BiSbP2Te6 (Cm), -1.5% biaxial strain in the (100) plane by r²SCAN+D3(BJ) -> theoretical energy gap 0.2 eV
Hg3PdGa2Al3 (P-62m) by PET-MAD-S 1.6 (machine-learned potential) -> ΔHf 0.0 eV/atom
C₁₄H₂₄N₂NiO₁₅P₄ (C2/c), 2 GPa by r²SCAN+rVV10 -> net magnetic moment μ 0.0 μB per atom
CI3F3Si (C2/m), at 4.5 GPa by rVV10 -> volume 22 A^3/atom
Pt₂AuTe₆ (P3̄1m) by LDA -> volume 24 A^3/atom
Mg2ZnAl (P63/mmc) by SevenNet-l3i5 (machine-learned potential) -> volume 19 A^3/atom
Pr₂O₂S (P3̄m1), (112̄0) biaxial strain, ε = +1.5% by SevenNet-l3i5 (machine-learned potential) -> ΔE vs. the undeformed cell 4.485 meV/atom, half-trace of the in-plane stress tensor (compression negative) 2.461 GPa
C6H15N3O7 (P21), at 3 GPa by PET-OMat-S+D3(BJ) (machine-learned potential) (remark: without LO-TO splitting) -> highest-frequency Γ mode without LO–TO splitting 3373 cm-1
Ge₄SPoTe₂ (Fmm2) by HSE -> theoretical energy gap 0.4 eV
CrB-type MoB, (100) biaxial strain, ε = +0.5% by GGA-PBEsol -> mean density of states in a window of roughly ±0.2 eV centred on EF 0.454 states/eV per atom, Fermi velocity averaged over the Fermi surface 5.737 10⁵ m/s, ΔE vs. the undeformed cell 0.977 meV/atom, half-trace of the in-plane stress tensor (compression negative) 3.035 GPa
YRuPO (P4/nmm), +1% biaxial strain in the (001) plane, other dimensions held by r²SCAN+SOC -> theoretical energy gap 0.0 eV
RbCdCl₂Br (P4/mmm), with the lattice vectors of CsCdCl₂Br by PET-OMAD-S+D3(BJ) (machine-learned potential) -> second-order elastic constant C44 9.47 GPa, Poisson's ratio (Voigt–Reuss–Hill average) 0.309, isotropic aggregate VP 3.589 km s⁻¹, transverse elastic wave velocity in the polycrystal 1.886 km s⁻¹, elastic Debye temperature θD 205.0 K
SnInBiTe₄, sheet, uniaxial Δa/a0 = +3%, with a the shortest lattice vector by r²SCAN+D3(BJ) (remark: doubtful) -> VBM depth below vacuum 4.9 eV
Sr₂Cu₂Cr₂TeS₅ (Pm), with the lattice vectors of Ba₂Cu₂Cr₂TeS₅ by r²SCAN -> nearest-neighbor distance averaged over all atoms 2.528 Å, mean radius of the first coordination shell around the strontium site 3.322 Å
Sn₃P₄ (P4̄3m), +1.6% (111) biaxial strain, out-of-plane dimension fixed by DD-RSH-CAM -> threshold energy for strong absorption (10 per micrometer) 1.895 eV, reflectance at 589 nm 39.53 %, n at 589 nm 4.229, optical extinction coefficient at a wavelength of 589 nm 0.795, n at 193 nm 1.362, optical extinction coefficient at a wavelength of 193 nm 2.590
C7BrF4N (Pna21), at 4 GPa by rVV10 -> volume 12 A^3/atom [expt.: C7BrF4N (Pna21) at ambient pressure: volume 14.34 Å³/atom (180 K, diffraction)]
Ce₂AsCl₂I (P4mm), under uniaxial strain of +2% in the [001] direction by GGA-PBEsol -> largest atomic spin magnetic moment 0.927 Bohr magnetons, ΔE vs. the undeformed cell 2.561 meV/atom, σ (uniaxial, tension positive) 1.726 GPa, mean density of states in a window of roughly ±0.2 eV centred on EF 2.790 states/eV per atom, electron spin polarization in an energy window around EF 96.29 %
Hf₅Al (P6̄2m) by revTPSS -> mean density of states in a window of roughly ±0.2 eV centred on EF 0.659 states/eV per atom
GaAlPAs (Pmm2), -3% biaxial strain in the (001) plane by GW (G₀W₀@r²SCAN) -> theoretical Eg^dir 2.303 eV
Mg₃Zn₅S₈ (R3m) by MACE-MPA-0 (machine-learned potential) -> volume 21 A^3/atom
TiNi₂Al (Fm3̄m) by HSE -> volume 12 A^3/atom
C9H7P3 (P-1), -1% biaxial strain in the (001) plane by rVV10 -> directionally averaged hole effective mass (harmonic mean) 1.787 m_0, ΔE vs. the undeformed cell 0.166 meV/atom, half-trace of the in-plane stress tensor (compression negative) -0.213 GPa
SbGa₂NAs₂ (Imm2) by r²SCAN -> volume 21 A^3/atom
L12 Fe₃Ge, under uniaxial strain of +2% in the [001] direction by SCAN+rVV10 -> mean density of states in a window of roughly ±0.2 eV centred on EF 0.428 states/eV per atom, Fermi velocity averaged over the Fermi surface 4.959 10⁵ m/s, electron spin polarization in an energy window around EF 10.66 %, largest atomic spin magnetic moment 2.639 Bohr magnetons, ΔE vs. the undeformed cell 2.754 meV/atom, σ (uniaxial, tension positive) 3.470 GPa [expt.: unstrained Fe3Ge (Pm-3m): ordered moment 2.2 μB (for Fe, by magnetisation measurements)]